We ran LDA on a sheet of GaSe (remark: without LO-TO splitting) and found that its maximum zone-center phonon frequency (no LO-TO splitting) is 316 1/cm.
When ordered Al<sub>0.75</sub>In<sub>0.25</sub>N (P-43m, cubic) is calculated with PET-OMat-S (machine-learned potential) (remark: without LO-TO splitting), the maximum zone-center phonon frequency (no LO-TO splitting) is 676 1/cm.
When MgS (magnesium sulfide) (F-43m, cubic) (under uniaxial strain of -0.75% in the [111] direction) is calculated with r²SCAN (remark: without LO-TO splitting), the maximum zone-center phonon frequency (no LO-TO splitting) is 339 1/cm. In experiments on unstrained MgS (Fm-3m), the highest zone-centre phonon is 240 cm⁻¹ (infrared spectroscopy).
When hcp gold (P6<sub>3</sub>/mmc, hexagonal) is calculated with PBE+D4 (remark: without LO-TO splitting), the maximum zone-center phonon frequency (no LO-TO splitting) is 151 1/cm.
When AlN<sub>2</sub>Y (P3m1, trigonal) is calculated with PBEsol (remark: without LO-TO splitting), the maximum zone-center phonon frequency (no LO-TO splitting) is 753 1/cm.
We ran PBEsol on hexagonal tungsten carbide (under +3.6% shear between [1-100] and [11-20]) (remark: without LO-TO splitting) and found that its maximum zone-center phonon frequency (no LO-TO splitting) is 628 1/cm.
When CdI<sub>2</sub> (cadmium iodide) (R-3m, rhombohedral) is calculated with PBE+D3(BJ) (remark: without LO-TO splitting), the maximum zone-center phonon frequency (no LO-TO splitting) is 133 1/cm.
We ran EAM (force field) on Co3PdPt3 (R3) (remark: without LO-TO splitting) and found that its maximum zone-center phonon frequency (no LO-TO splitting) is 236 1/cm.
When sphalerite (zinc sulfide) ((001) in-plane biaxial strain of +1%) is calculated with PBE (remark: without LO-TO splitting), the maximum zone-center phonon frequency (no LO-TO splitting) is 260 1/cm. When unstrained ZnS (F-43m) is measured, the highest zone-centre phonon is 277 cm⁻¹ (Raman scattering at room temperature).
We ran PBEsol on AgAsSr (P4<sub>2</sub>/mmc, tetragonal) (remark: without LO-TO splitting) and found that its maximum zone-center phonon frequency (no LO-TO splitting) is 307 1/cm.
We ran PET-MAD-S 1.6 (machine-learned potential) on α-titanium (remark: without LO-TO splitting) and found that its maximum zone-center phonon frequency (no LO-TO splitting) is 191 1/cm.
When CuAu-ordered Al<sub>0.5</sub>Ga<sub>0.5</sub>N (P-4m2, tetragonal) ((001) in-plane biaxial strain of +2%) is calculated with PET-MAD-S 1.6+D3(BJ) (machine-learned potential) (remark: without LO-TO splitting), the maximum zone-center phonon frequency (no LO-TO splitting) is 680 1/cm.